Simulation summary

Task: estimate the optB88-vdW result for Ta4TiAl3 (Fmmm, orthorhombic).
Answer: calculated energy gap 0.00 eV

Task: estimate the GGA-PBEsol result for Pt3In2 (P6_3/mmc, hexagonal) (uniaxial [1-100] strain of -1%).
Answer: calculated energy gap 0.00 eV
When unstrained Pt3In2 (P63/mmc) is measured, the band gap is 0 eV (a metal, no gap).

Q: What does TPSSh give for wurtzite ZnO (+1.5% shear deformation between [11-20] and [1-100])?
A: The calculated energy gap is 1.70 eV.
When unstrained ZnO (P63mc) is measured, the band gap is 3.44 eV (0 K, direct).

Q: What does rVV10 give for Mn2CoGe (P4/mmm, tetragonal) (under biaxial strain of +1.5% in the (001) plane)?
A: The calculated energy gap is 0.00 eV.

Q: What does MS2 give for Au2Co2TeO6 (C2/m) (remark: doubtful: the gap is so narrow that the bands may be crossed or inverted)?
A: The calculated energy gap is 0.09 eV.

Task: estimate the DD-r²SCANH result for C6Al2Cl10N2S4 (P-1) (-1% uniaxial strain along [001]).
Answer: calculated energy gap 2.50 eV

Task: estimate the HSE06+D3(BJ) result for HfTiS3Se (Pm, monoclinic).
Answer: calculated energy gap 0.58 eV

Q: What does MS0 give for BaRhPO6 (P-31c, trigonal)?
A: The calculated energy gap is 0.00 eV.